DFT results

[DFT-r2SCAN] TiSi2-type TiGe2: average volume per atom = 15.8 A^3/atom [measured: volume 15.97 Å³/atom (diffraction)]
[r2SCAN+rVV10] (001)-oriented LiMnAs surface (P4/nmm) (remark: may be polar): surface energy σ = 1.46 J/m^2
[r2SCAN+rVV10] TiRu2P3 (Pnma), no spin: formation energy from the elements = -0.83 eV/atom
[derived from the RPA on the spins' coupling (on r2SCAN+U's orbitals)] CrMoO3 (R-3): EFM − E_AFM for the lowest antiparallel configuration (RPA) = 298 meV per magnetic atom
[r2SCAN+D4] (21-30)-oriented VZn2 surface (P6/mmm): surface energy σ = 1.83 J/m^2
[DFT-r2SCAN] (10-13)-oriented La2BeAlGeSi surface (P63mc): surface energy σ = 1.22 J/m^2
[r2SCAN+rVV10] Cu3PdSbSe5 (P212121): net magnetic moment μ = 0.00 μB/atom
[DFT-r2SCAN] Zn3O (P3): net magnetic moment μ = 0.00 μB/atom
[DFT-r2SCAN] (114)-oriented Ta2MnB4 surface (Immm): work function = 4.01 eV
[DFT-r2SCAN] Cr8B (I4/mmm): maximum magnetic moment on an individual atom = 2.90 μ_B, magnetization = 0.09 T, absolute value of the spin polarization at EF = 62 %, energy of the lowest non-ferromagnetic order relative to the ferromagnetic state = -244 meV per magnetic atom
[DFT-r2SCAN] FeBeSi (I4mm): D_calc = 5.40 g cm⁻³, decomposition energy (negative if stable) = 17 meV/atom, cohesive energy (E_coh) = 4.63 eV/atom [measured: FeBeSi (Γ): density 5.13 g/cm³]
[r2SCAN+rVV10] MoSbO5 (Cc): maximum magnetic moment on an individual atom = 0.25 μ_B, magnetization = 0.00 T, energy of the lowest non-ferromagnetic order relative to the ferromagnetic state = -24 meV per magnetic atom
[r2SCAN+U+rVV10] VN2O7 (P-1): D_calc = 2.36 g cm⁻³, decomposition energy (negative if stable) = 35 meV/atom
[r2SCAN+rVV10] Nb3Rh2As2 (C2/m): D_calc = 9.49 g cm⁻³, decomposition energy (negative if stable) = 146 meV/atom, cohesive energy (E_coh) = 6.00 eV/atom, density of states at the Fermi level = 0.66 per eV per atom
[DFT-r2SCAN] NbMoSn2 (C2/m): average volume per atom = 20.7 A^3/atom
[DFT-r2SCAN] ZrFe2Cu (I4/mmm): D_calc = 7.48 g cm⁻³, decomposition energy (negative if stable) = 198 meV/atom, cohesive energy (E_coh) = 4.70 eV/atom, density of states at the Fermi level = 0.51 per eV per atom